First-principles data

GW (G0W0 from PBE) predicts that Al1 N2 Sc1 [P-4m2] (-1.6% biaxial strain in the (001) plane) (remark: doubtful: the pseudopotential, basis or grid may have caused an error) has a calculated energy band gap of 3.29 eV. Measurements on unstrained BN (zincblende, F-43m) find a band gap of 6.4 eV (300 K, indirect). GW (G0W0 from PBE) gives c-boron nitride (-1% biaxial strain in the (111) plane) a calculated energy band gap of 6.07 eV. GGA-PBE predicts that C2 Mo1 W1 [P-3m1] (remark: doubtful) has a ⟨v_F⟩ of 3.588 10⁵ m/s. As measured, K (Im-3m) has a volume of 71.77 Å³/atom (66 K, diffraction). optB88-vdW predicts that body-centered cubic potassium has an atomic volume of 61.9 Å³/atom. Measurements on unstrained Mg2Si (Fm-3m) find a volume of 21.34 Å³/atom (diffraction). CHGNet 0.3.0 (machine-learned potential) gives Mg2Si [Fm-3m] (-0.75% uniaxial strain along [110]) an atomic volume of 21.4 Å³/atom. As measured, SrSi (Cmcm) has a volume of 27.64 Å³/atom (diffraction). GGA-PBE predicts that strontium monosilicide [Cmcm] has an atomic volume of 27.6 Å³/atom. GGA-PBEsol gives C2 Si1 Zr1 [R3m] an average electron effective mass of 0.47 m_0. Experiment gives Sr (Fm-3m) a bulk modulus of 11.6 GPa (300 K). PET-OMAD-S (machine-learned potential) predicts that alpha-strontium has a K_0 of 12 GPa.